Calculated properties

MgNiPtZn (F-43m), on the lattice of MgIrPtZn by HSE06 => calculated band gap 0.00 eV
Cu2NaSe4V (P-42m), on the lattice of AgCu2VSe4 by BLYP => lowest zone-centre optic mode frequency (negative when imaginary) 42.86 cm-1
MoZnInF6 (P312) by PET-OMat-S (machine-learned potential) => c44 7.85 GPa, νH 0.359, isotropic aggregate VP 3.374 km/s, transverse sound velocity vt of the polycrystalline aggregate 1.583 km/s, ΘD (elastic) 202.5 K
BaCu2Se2 (I41/amd) by PET-OMat-S (machine-learned potential) => mean atomic volume 28.6 Å³ per atom; vs experiment: BaCu2Se2 (Pnma): volume 21.78 Å³/atom (diffraction)
Be3SeTe4Zn2 (R3m) by HISS+SOC => calculated minimum direct energy gap 2.154 eV
InSe3 (P1) by optB86b-vdW (remark: doubtful) => direction-averaged hole mass mh (harmonic mean) 0.884 mₑ
CuGdO2 (P63/mmc) by PBEsol => mean atomic volume 15.7 Å³ per atom
AgCuSc2Se4 (I-42m) by PET-MAD-S 1.6+D3(BJ) (machine-learned potential) => mean atomic volume 25.3 Å³ per atom